Compound & Symmetry & Case & Theory & Atomic volume [Å³ per atom] & expt. \\
\hline
monoclinic Hf$_{2}$NbTi$_{3}$C$_{6}$ & C2/m & -2.4% biaxial strain in the (001) plane & MACE-MPA-0 (machine-learned potential) & 10.8 & - \\
rhombohedral MgZrN$_{2}$ & R$\bar{3}$m & - & MACE-MPA-0 (machine-learned potential) & 11.7 & - \\
hexagonal Ba$_{4}$Ta$_{2}$O$_{9}$ & P6$_{3}$/m & +2.4% biaxial strain in the (0001) plane & DFT (PBEsol) & 17.7 & unstrained Ba4Ta2O9 (P63/m): volume 17.83 Å³/atom (diffraction) \\
alpha-cristobalite silicon dioxide & - & - & rigid-ion Morse (force field) & 13.3 & volume 14.35 Å³/atom (diffraction) \\